CsFeF3 (space group C2/c) by r²SCAN+U → calculated direct gap E_g^dir 3.38 eV
monoclinic Li4Ni3V3Sb2O16 (space group #8) by r²SCAN+U → formation energy from the elements -2.01 eV atom⁻¹
antiperovskite Mn3NiN (space group Pm-3m) by DFT-r2SCAN → average volume per atom 11.7 Å³/atom; vs lab value: volume 11.74 Å³/atom (diffraction)
orthorhombic PrPt3In2 (space group #62) by DFT-r2SCAN → density 13.23 g cm⁻³, energy above the convex hull of competing phases -1 meV/atom, DOS at E_F 0.35 per eV per atom
Fe6CoAl (space group R-3m) by DFT-r2SCAN → formation energy from the elements -0.13 eV atom⁻¹
tetragonal In2AlP3 (space group #119) by AFQMC on the volume (with the RPA's size correction) → B_AFQMC 81.1 GPa, volume from auxiliary-field quantum Monte Carlo 23.53 Å³/atom, AFQMC volume correction -1.4 %
cubic ZrNb3N4 (space group #221) by PBEsol+DMFT at 600 K, paramagnetic → ratio of the DMFT effective mass to the band mass 1.13, γ_DMFT per f.u. 9.4 mJ/(mol K²), instantaneous local moment (DFT+DMFT) 1.602 μB, DMFT persistent local moment 0.12 μB, paramagnetic DMFT band gap 0.0 eV
rhombohedral K4MnF6 (space group #167) by r²SCAN+U → shear modulus of elasticity 19 GPa, Young's modulus (Y) 48 GPa